Simulation summary

Within GGA-PBEsol, layered hexagonal scandium(III) nitride is found to have a Voigt–Reuss–Hill shear modulus of 70.91 GPa, an E_VRH of 186.8 GPa and a VRH Poisson's ratio of 0.317.
In the lab, GaN (P63mc) shows a shear modulus of 121 GPa (wurtzite, single crystal, indentation), a Young's modulus of 308 GPa (single crystal), a C11 of 390 GPa (wurtzite, single crystal, bulk), a C12 of 145 GPa (single crystal, 300 K), a C13 of 106 GPa (wurtzite) and a C33 of 398 GPa (single crystal, 300 K). Within SevenNet-0+D3(BJ) (machine-learned potential), wurtzite gallium mononitride [No. 186] is found to have a Voigt–Reuss–Hill shear modulus of 87.25 GPa, an E_VRH of 226.5 GPa, an elastic modulus C11 of 317.2 GPa, an elastic modulus C12 of 145.7 GPa, an elastic modulus C13 of 105.6 GPa and an elastic modulus C33 of 333.5 GPa.
Within PET-OMat-S (machine-learned potential), Cd₆S₃Se₂Te [No. 8] is found to have a Voigt–Reuss–Hill shear modulus of 15.72 GPa and an E_VRH of 42.36 GPa.
Within GGA-PBEsol, HfNF [No. 216] is found to have a Voigt–Reuss–Hill shear modulus of 83.56 GPa, an E_VRH of 223.1 GPa, an elastic modulus C11 of 465.6 GPa, an elastic modulus C12 of 104.4 GPa and an elastic modulus C44 of 46.96 GPa.
Within PET-OMat-S (machine-learned potential), VNiSi [P-62m] (remark: not the ground state) is found to have a Voigt–Reuss–Hill shear modulus of 97.52 GPa, an E_VRH of 249.2 GPa, an elastic modulus C11 of 319.6 GPa, an elastic modulus C12 of 124.2 GPa, an elastic modulus C13 of 145.3 GPa and an elastic modulus C33 of 227.3 GPa.
W6CoCu [Pm-3] was studied in MACE-MPA-0 (machine-learned potential), where its Voigt–Reuss–Hill shear modulus equals 106.8 GPa, its E_VRH equals 279.6 GPa, its elastic modulus C11 equals 443.4 GPa, its elastic modulus C12 equals 144.5 GPa, its elastic modulus C44 equals 85.09 GPa and its VRH Poisson's ratio equals 0.309.
Within r²SCAN, zinc-blende aluminum monophosphide [No. 216] is found to have a Voigt–Reuss–Hill shear modulus of 52.02 GPa, an E_VRH of 131.1 GPa, an elastic modulus C11 of 137.9 GPa, an elastic modulus C12 of 67.39 GPa and an elastic modulus C44 of 67.48 GPa.
Within MACE-MPA-0 (machine-learned potential), Sc2InGaO6 [R-3] (R-3 order with 100% unlike pairs) is found to have a Voigt–Reuss–Hill shear modulus of 68.95 GPa, an E_VRH of 182.1 GPa, a highest zone-center phonon frequency of the computed cell of 652.5 cm^-1, a ΔE vs. R3 order of 8.843 meV/atom, a VRH Poisson's ratio of 0.321 and a polycrystalline longitudinal sound velocity of 7.087 km s⁻¹.
Within rigid-ion Morse (force field), Zr2TiSiO8 [Cmmm] is found to have a Voigt–Reuss–Hill shear modulus of 123.0 GPa, an E_VRH of 319.7 GPa, a VRH Poisson's ratio of 0.300, a polycrystalline longitudinal sound velocity of 9.426 km s⁻¹, a polycrystalline transverse sound velocity of 5.040 km s⁻¹ and a Debye temperature derived from elastic moduli of 752.6 K.
Within MACE-MPA-0 (machine-learned potential), Sc2TaNbO8 [Pnc2] is found to have a Voigt–Reuss–Hill shear modulus of 94.80 GPa, an E_VRH of 243.0 GPa, a VRH Poisson's ratio of 0.282, a polycrystalline longitudinal sound velocity of 7.384 km s⁻¹, a polycrystalline transverse sound velocity of 4.070 km s⁻¹ and a Debye temperature derived from elastic moduli of 591.6 K.
Within r²SCAN, calcium metaniobate (CaNb₂O₆) [No. 225] is found to have a Voigt–Reuss–Hill shear modulus of 102.8 GPa, an E_VRH of 264.2 GPa, an elastic modulus C11 of 451.8 GPa, an elastic modulus C12 of 80.69 GPa and an elastic modulus C44 of 67.75 GPa.
ordered W₀.₅Mo₀.₅ [No. 65] was studied in EAM (force field), where its Voigt–Reuss–Hill shear modulus equals 140.0 GPa, its E_VRH equals 362.2 GPa, its E − E(Cmme) equals 4.60 meV/atom, its VRH Poisson's ratio equals 0.293, its polycrystalline longitudinal sound velocity equals 5.715 km s⁻¹ and its polycrystalline transverse sound velocity equals 3.091 km s⁻¹.
As measured, HfO2 (P21/c) has a shear modulus of 109.2 GPa (powder, sonic resonance at room temperature) and a Young's modulus of 283.6 GPa (powder, sonic resonance at room temperature). As measured, HfO2 (phase not stated) has a Poisson's ratio of 0.2. Within MACE-MPA-0 (machine-learned potential), hafnium dioxide (HfO₂) [No. 29] is found to have a Voigt–Reuss–Hill shear modulus of 104.6 GPa, an E_VRH of 268.7 GPa, an E − E(P42/nmc) of -22.08 meV/atom, a VRH Poisson's ratio of 0.284, a polycrystalline longitudinal sound velocity of 5.787 km s⁻¹ and a polycrystalline transverse sound velocity of 3.178 km s⁻¹.
BaCaSn2O6 [Fm-3m] was studied in rigid-ion Morse (force field), where its Voigt–Reuss–Hill shear modulus equals 93.44 GPa, its E_VRH equals 233.6 GPa, its elastic modulus C11 equals 286.9 GPa, its elastic modulus C12 equals 90.37 GPa, its elastic modulus C44 equals 90.36 GPa and its VRH Poisson's ratio equals 0.250.
Within MACE-MPA-0 (machine-learned potential), SiGe [Imm2] (on the lattice of SiSn) is found to have a Voigt–Reuss–Hill shear modulus of 24.29 GPa, an E_VRH of 55.91 GPa, a VRH Poisson's ratio of 0.151, a polycrystalline longitudinal sound velocity of 4.519 km s⁻¹, a polycrystalline transverse sound velocity of 2.898 km s⁻¹ and a Debye temperature derived from elastic moduli of 308.8 K.
YSc2GaN4 [R-3m] (on the lattice of YSc2InN4) was studied in GGA-PBEsol, where its Voigt–Reuss–Hill shear modulus equals 46.55 GPa, its E_VRH equals 126.3 GPa, its elastic modulus C11 equals 286.4 GPa, its elastic modulus C12 equals 104.5 GPa and its elastic modulus C13 equals 51.98 GPa.
Within MACE-MPA-0 (machine-learned potential), WO [Pm-3m] is found to have a Voigt–Reuss–Hill shear modulus of 37.35 GPa, an E_VRH of 102.6 GPa, an elastic modulus C11 of 200.1 GPa, an elastic modulus C12 of 103.6 GPa, an elastic modulus C44 of 31.43 GPa and a VRH Poisson's ratio of 0.374.
ordered In₁.₅Al₀.₅O₃ [No. 146] was studied in MACE-MPA-0 (machine-learned potential), where its Voigt–Reuss–Hill shear modulus equals 75.54 GPa, its E_VRH equals 196.6 GPa, its elastic modulus C11 equals 295.7 GPa, its elastic modulus C12 equals 138.8 GPa, its elastic modulus C13 equals 100.5 GPa and its elastic modulus C33 equals 234.3 GPa.
Within GGA-PBEsol, ordered In₀.₂₅Ga₀.₇₅N [No. 156] is found to have a Voigt–Reuss–Hill shear modulus of 86.06 GPa, an E_VRH of 220.8 GPa, an elastic modulus C11 of 289.8 GPa, an elastic modulus C12 of 113.5 GPa and an elastic modulus C13 of 93.44 GPa.
ordered ZnSe₀.₂Te₀.₈ [No. 160] was studied in MACE-MPA-0 (machine-learned potential), where its Voigt–Reuss–Hill shear modulus equals 20.91 GPa, its E_VRH equals 54.61 GPa, its elastic modulus C11 equals 80.60 GPa, its elastic modulus C12 equals 33.57 GPa, its elastic modulus C13 equals 26.71 GPa and its elastic modulus C33 equals 86.07 GPa.
Zr₂MoSnTe₈ [No. 10] was studied in MACE-MPA-0 (machine-learned potential) (remark: doubtful: it relaxed to a cell whose proportions differ from the given one's by over 8%), where its Voigt–Reuss–Hill shear modulus equals 8.40 GPa and its E_VRH equals 19.90 GPa.
Cd7ZnSe8 [P3m1] was studied in PET-OMat-S (machine-learned potential), where its Voigt–Reuss–Hill shear modulus equals 15.93 GPa, its E_VRH equals 42.80 GPa, its elastic modulus C11 equals 66.51 GPa, its elastic modulus C12 equals 36.89 GPa, its elastic modulus C13 equals 31.31 GPa and its elastic modulus C33 equals 78.44 GPa.
PdNiCuAg [No. 8] was studied in SevenNet-l3i5 (machine-learned potential), where its Voigt–Reuss–Hill shear modulus equals 45.60 GPa, its E_VRH equals 123.5 GPa, its VRH Poisson's ratio equals 0.355, its polycrystalline longitudinal sound velocity equals 4.533 km s⁻¹, its polycrystalline transverse sound velocity equals 2.151 km s⁻¹ and its Debye temperature derived from elastic moduli equals 297.7 K.
SrZrO₂Te [No. 123] was studied in GGA-PBEsol, where its Voigt–Reuss–Hill shear modulus equals 48.61 GPa, its E_VRH equals 124.2 GPa, its elastic modulus C11 equals 240.5 GPa, its elastic modulus C12 equals 103.2 GPa and its elastic modulus C13 equals 19.03 GPa.
PbMgSSe [No. 160] was studied in PET-OMat-S (machine-learned potential), where its Voigt–Reuss–Hill shear modulus equals 11.11 GPa, its E_VRH equals 30.33 GPa, its elastic modulus C11 equals 55.97 GPa, its elastic modulus C12 equals 31.19 GPa, its elastic modulus C13 equals 21.45 GPa and its elastic modulus C33 equals 76.08 GPa.
As measured, CsCaF3 (Pm-3m) has a shear modulus of 30.6 GPa (Voigt average of measured elastic constants), a C11 of 102 GPa, a C12 of 25.3 GPa and a C44 of 25.5 GPa. Within GGA-PBEsol, cubic perovskite CsCaF3 [Pm-3m] is found to have a Voigt–Reuss–Hill shear modulus of 29.32 GPa, an E_VRH of 74.43 GPa, an elastic modulus C11 of 108.2 GPa, an elastic modulus C12 of 26.57 GPa and an elastic modulus C44 of 23.45 GPa.
Within PET-OMAD-S (machine-learned potential), ordered Hf₀.₅Zr₀.₅N [No. 187] is found to have a Voigt–Reuss–Hill shear modulus of 150.1 GPa, an E_VRH of 371.4 GPa, an elastic modulus C11 of 447.2 GPa, an elastic modulus C12 of 149.4 GPa, an elastic modulus C13 of 117.8 GPa and an elastic modulus C33 of 458.0 GPa.
Cu₃ZnS₄ [No. 156] was studied in MACE-MPA-0 (machine-learned potential), where its Voigt–Reuss–Hill shear modulus equals 22.66 GPa, its E_VRH equals 61.61 GPa, its elastic modulus C11 equals 107.5 GPa, its elastic modulus C12 equals 63.06 GPa, its elastic modulus C13 equals 48.50 GPa and its elastic modulus C33 equals 121.2 GPa.
InScAl₂N₄ [No. 6] was studied in PET-MAD-S 1.6 (machine-learned potential), where its Voigt–Reuss–Hill shear modulus equals 77.35 GPa, its E_VRH equals 201.8 GPa, its VRH Poisson's ratio equals 0.304, its polycrystalline longitudinal sound velocity equals 7.842 km s⁻¹, its polycrystalline transverse sound velocity equals 4.160 km s⁻¹ and its Debye temperature derived from elastic moduli equals 596.0 K.
When SiC (mixed 4H and 6H, P63mc) is measured, the Young's modulus is 440 GPa (ceramic, 1 wt% C added, 0.22 wt% O in powder, mainly 6H). When SiC (phase not stated) is measured, the shear modulus is 179 GPa (298 K). 2H-carborundum [No. 186] (from an initial WZ structure) was studied in PET-OMat-S (machine-learned potential), where its Voigt–Reuss–Hill shear modulus equals 186.4 GPa, its E_VRH equals 431.0 GPa, its elastic modulus C11 equals 490.0 GPa, its elastic modulus C12 equals 99.67 GPa, its elastic modulus C13 equals 39.48 GPa and its elastic modulus C33 equals 542.1 GPa.
TaSbO5 [Cmcm] was studied in PET-OMat-S (machine-learned potential), where its Voigt–Reuss–Hill shear modulus equals 41.31 GPa and its E_VRH equals 109.2 GPa.
SnSi3 [P3m1] (on the lattice of GeSi3) was studied in PET-MAD-S 1.6 (machine-learned potential), where its Voigt–Reuss–Hill shear modulus equals 37.89 GPa, its E_VRH equals 102.8 GPa, its elastic modulus C11 equals 172.4 GPa, its elastic modulus C12 equals 97.73 GPa, its elastic modulus C13 equals 78.23 GPa and its elastic modulus C33 equals 231.4 GPa.